Simulation summary

## Pb3SSe2 [Immm], (001) surface, 19.2 Å film
HSE results
calculated Eg (direct): 0.779 eV

## Ge2SiSn(11-20) surface [R3m, #160], H-terminated 4.1 Å slab
GGA-PBEsol results
calculated Eg (direct): 1.951 eV

## Cl6Mg2Zn [C2/m, #12]
HSE06@PBE results
calculated Eg (direct): 6.052 eV

## Hf3S5Se [Cm]
GLLB-SC results
calculated Eg (direct): 1.700 eV
experiment: Hf3S5Se (alloy, P-3m1): band gap = 1.73 eV (300 K, optical absorption edge)